Computed values

Crystal, Space group, lab value, Theory, Mean atomic volume [Å³ per atom]
HfSTe, P21/m, -, r²SCAN+D3(BJ), 28
ScMnPb, P4/nmm, -, r²SCAN, 22
SnZrS4, #26, -, rVV10, 24
AlIrFe6, #12, -, MACE-MPA-0 (machine-learned potential), 12
ordered BaIn0.5Ga0.5Bi, #6, -, r²SCAN, 36
Ca3LaRh4Sn8, Cm, -, PET-OMat-S (machine-learned potential), 23
α-AlCuBr4, -, "volume = 29.04 Å³/atom (293 K, diffraction)", GGA-PBEsol, 29
YLuTa2O8, I-4, -, GGA-PBEsol, 12
Ni2PtZr2, #127, -, r²SCAN, 16
Ca2Sn2SeS3, I4/mmm, -, PET-MAD-S 1.6+D3(BJ) (machine-learned potential), 24
AlNb4C2P, #187, -, GGA-PBEsol, 14
Pb3TeO4I2, Amm2, -, HSE, 23
GaScMg, #62, -, GGA-PBEsol, 20
CuAg3, #187, -, EAM (force field), 16
ordered In0.25Ga0.75P0.5As0.5, #8, -, PET-OMAD-S (machine-learned potential), 23
ordered CaPbTe1.5S0.5, #139, -, MACE-MPA-0 (machine-learned potential), 32